First-principles data

rock-salt cadmium sulfide by DFT-PBEsol → V/N 19.6 Å^3/atom [experimental value: CdS (F-43m): volume = 24.81 Å³/atom (diffraction)]
Rb4PdPtC4 (#12) by DFT-PBE → V/N 27.3 Å^3/atom
MoPt (Pmma) by DFT-PBE → V/N 15.4 Å^3/atom
SrCaF4 (P4/mmm) by PET-MAD-S 1.6 (machine-learned potential) → V/N 14.8 Å^3/atom
Cs2PbGeBr6 (#87) by PET-OMAD-S (machine-learned potential) → V/N 36.0 Å^3/atom
PbSiGe2 (Cm) by PET-OMAD-S (machine-learned potential) → V/N 25.9 Å^3/atom
AgPt (#123) by DFT-PBE → V/N 16.6 Å^3/atom
HfSnO4 (#115) by SevenNet-l3i5 (machine-learned potential) → V/N 11.7 Å^3/atom